Calculated properties

Ge2SiN4 (R3m), +1.5% biaxial strain parallel to (11-20) by DFT (PBEsol) => lattice constant c 14.18 Å, crystallographic density Dx 5.654 g/cm^3, mean nearest-neighbour (NN) spacing 1.884 Å, shortest Ge–X distance (X in the first shell) 1.880 Å, maximum distance from Ge to its first-shell neighbors 2.034 Å, (11-20) out-of-plane strain -0.553 %
LiScSTe (Pmm2) by DFT (PBEsol) => Voigt–Reuss–Hill shear modulus 30.92 GPa, Hill Young's modulus EH 77.93 GPa, Poisson's ratio from the Hill-averaged bulk and shear moduli 0.260, longitudinal wave velocity of the polycrystalline aggregate 4.857 km s⁻¹, polycrystalline shear wave velocity 2.765 km s⁻¹, Debye temperature from elastic wave velocities 328.0 K
Co3Cu (Cmmm) by PET-OMat-S (machine-learned potential) => heat of formation 0.12 eV atom⁻¹
B2 AlCo (Pm-3m) by DFT (PBEsol) => electronic DOS in a window of about ±0.2 eV centered on the Fermi energy 0.417 states/eV per atom, ⟨vF⟩ 3.270 10⁵ m/s
Mn5C2 (C2/c), +3% biaxial strain in the (001) plane by DFT (PBEsol) => electronic DOS in a window of about ±0.4 eV centered on the Fermi energy 1.109 states/eV per atom, strain energy Es 27.31 meV per atom, average in-plane stress (tensile positive) 16.45 GPa
MnFe2Co (Pmmm), -0.75% uniaxial strain along [100] by WC => magnetization M 2.00 Bohr magnetons per atom
FeMnGe (P63/mmc), -0.5% biaxial strain parallel to (0001) by DFT (PBEsol) => lattice constant a 4.022 Å, lattice constant c 4.964 Å, crystallographic density Dx 8.757 g/cm^3, mean nearest-neighbour (NN) spacing 2.376 Å, shortest Fe–X distance (X in the first shell) 2.322 Å, maximum distance from Fe to its first-shell neighbors 2.633 Å [measured: unstrained FeMnGe (NiAs type, P63/mmc): a = 4.1 Å]
Mg2STe (P4/mmm) by revTPSS => calculated electronic band gap 1.19 eV
MgCuHBr2 (P2/m) by DFT (PBEsol) => average distance from the Cu site to its 8 nearest neighbors 3.089 Å
1T-TaSe2 by rev-vdW-DF2 => atomic volume 21.8 Å³/atom [measured: TaSe2 (P63/mmc): volume 21.75 Å³/atom (diffraction)]
GaIn2AlAs4 (P-42m), +1.6% strain along the [001] axis, no transverse cell relaxation by r2SCAN meta-GGA => lowest ω_opt(Γ) (< 0 if imaginary) 57.84 1/cm
NbInPb2O6 (Amm2), +1% biaxial strain parallel to (100) by DFT (PBE) => CBM effective mass 0.78 mₑ
AlBNAs (P3m1) by DFT (PBEsol) => hole eff. mass (directional harmonic avg.) 0.314 mₑ
Al3ScN4 (P3m1), fixed GaAl3N4 cell by HSE06 hybrid DFT => calculated lowest direct bandgap 4.294 eV
Bi4ZnCd (F222) by PET-OMat-S (machine-learned potential) => heat of formation 0.12 eV atom⁻¹
B11 AgTi by r2SCAN meta-GGA => lowest ω_opt(Γ) (< 0 if imaginary) 138.3 1/cm